Simulation summary

DFT-PBEsol predicts that YWO4 (space group Cmmm) has an energy of formation of -2.69 eV/atom.
G0W0+BSE predicts that As2SO2 (space group P1) (P1 order with 56% unlike pairs) has a binding energy of the lowest direct exciton of 0.863 eV, an energy of the lowest bright exciton of 4.083 eV and a refractive index at 589 nm with excitons of 2.098.
DFT-r2SCAN predicts that La2SbSe (space group No. 123) has a lattice constant a of 4.492 Å, a lattice constant c of 6.343 Å, a density of 6.210 g/cm³ and a mean distance to the nearest neighbour of 3.171 Å.
DFT-r2SCAN gives zinc blende beryllium telluride (under biaxial strain of +1.6% in the (111) plane, other dimensions fixed) a hole mass (harmonic mean over directions) of 0.301 m_e, an energy relative to the unstrained cell of 5.337 meV/atom and a mean in-plane stress, positive in tension of 2.276 GPa.
DFT-PBEsol predicts that Al2TaC2 (space group C2/c) has a volume of 11.6 Å³/atom.
HSE12s gives CoPt5Si3 (space group No. 119) a volume of 14.6 Å³/atom.
HSE06+BSE predicts that tetragonal CHN (at a pressure of 2 GPa) has a binding energy of the lowest direct exciton of 3.567 eV, an energy of the lowest bright exciton of 5.590 eV and a refractive index at 589 nm with excitons of 1.709.
DFT-PBEsol predicts that MnRhAu (space group P4/nmm) has a density of 13.39 g/cm³, a mean distance to the nearest neighbour of 2.637 Å, a lattice constant a of 2.814 Å, a lattice constant c of 11.11 Å and a mean distance from the Mn site to its 12 nearest neighbours of 2.715 Å.
MACE-MPA-0 (machine-learned potential) gives Zn3WN4 (space group No. 121) an energy of formation of -0.28 eV/atom.
GLLB-SC gives N2O (dinitrogen oxide) (space group No. 62) (remark: doubtful) a hole mass (harmonic mean over directions) of 3.410 m_e.
DFT-PBEsol gives Ga7P3As3Sb (space group No. 44) a mean electron mass of 0.05 m_e.
HSE06+D3(BJ) predicts that C32H22CuN8O4S4 (space group No. 1) (at a pressure of 4 GPa) (remark: doubtful: the cell isn't fully relaxed) has a calculated band gap of 1.64 eV.
r²SCAN+SOC predicts that Nb6AlGa (space group No. 200) has an energy of formation of -0.24 eV/atom.
PBEsol+D3(BJ) gives CO2 (carbon dioxide) (space group No. 62) (at a pressure of 3 GPa) a volume of 11.6 Å³/atom. In experiments on CO2 (Pa-3) at ambient pressure, the volume is 14.82 Å³/atom (150 K, diffraction).
WC predicts that TaTi2 (space group No. 227) has a net moment of 0.52 μB/atom.
DFT-r2SCAN predicts that CdCN2 (cadmium carbodiimide) (space group No. 166) has a volume of 13.3 Å³/atom. Measurements on CdCN2 (R-3m) find a volume of 13.10 Å³/atom (diffraction).
PET-OMat-S (machine-learned potential) predicts that Ni3Cu3Ga2 (space group No. 47) has a shear modulus (Hill average) of 63.94 GPa, a Young's modulus (Hill average) of 168.6 GPa, a Poisson's ratio (Hill average) of 0.319, a longitudinal speed of sound in a polycrystal of 5.212 km/s, a transverse speed of sound in a polycrystal of 2.690 km/s and an elastic Debye temperature of 392.9 K.
DFT-HSE06 gives CaB6 (calcium boride) (space group No. 221) (in the BaB6 lattice) (remark: doubtful) a calculated smallest direct gap of 0.704 eV. Measurements on unstrained CaB6 (cubic hexaboride, Pm-3m) find a band gap of 1.15 eV (single crystal, ARPES combined with RIXS and x-ray absorption).
DFT-PBEsol gives Co2Ag2Rh3 (space group Cm) (on the lattice of Co2Ag2Cu3) a calculated band gap of 0.00 eV.
DFT-HSE06 gives YFeZn5 (space group No. 123) (remark: not the ground state) a net moment of 0.00 μB/atom.
PBEsol+SOC predicts that Ti3Ru4Ni2Al3 (space group No. 164) (P-3m1-type order, 33% pairs of dissimilar atoms) has a density of states within about 0.4 eV of the Fermi level of 0.447 states/eV per atom, a largest spin moment on one atom of 0.173 μB and a largest orbital moment on one atom, in size of 0.008 μB.
DFT-r2SCAN gives Y2TaNbPb2 (space group P-4m2) a density of 9.793 g/cm³, a mean distance to the nearest neighbour of 3.021 Å, a lattice constant a of 4.244 Å, a lattice constant c of 8.153 Å and a mean distance from the Pb site to its 9 nearest neighbours of 3.059 Å.
HSEsol gives Fe6Al2PN (space group No. 12) a calculated band gap of 0.00 eV.
revTPSS predicts that SrNiTeO6 (space group No. 149) (remark: doubtful: it includes the strain energy of another functional's geometry) has an energy of formation of -1.48 eV/atom.
rVV10 gives C4H10N4S2 (space group P-1) (at 4 GPa) (remark: doubtful) a mean electron mass of 2.25 m_e.
rev-vdW-DF2 gives In2SeS (space group No. 160) an energy of formation of -0.54 eV/atom.
DFT-PBEsol gives Zr3Fe8Zn (space group No. 160) (in the ferromagnetic phase) a net moment of 0.94 μB/atom.
DFT-HSE06 predicts that BaFeS2O8 (space group P-3m1) has a volume of 14.6 Å³/atom.
rMS-RPBEl predicts that TaNbPt8 (space group No. 65) (remark: doubtful: it includes the strain energy of another functional's geometry) has an energy of formation of -0.36 eV/atom.
rev-vdW-DF2 predicts that Sc2SeTe2 (space group No. 160) (remark: doubtful: the gap is so narrow that the bands may be inverted) has a hole mass (harmonic mean over directions) of 0.258 m_e.
DFT-PBEsol gives Li2PdIn (space group No. 216) an energy of formation of -0.49 eV/atom.
N12 predicts that LuAg2O4 (space group No. 88) (remark: doubtful: the cells may be in different spin or electronic states, so their differences needn't come from the stated change) has a density of states within about 0.4 eV of the Fermi level of 0.535 states/eV per atom.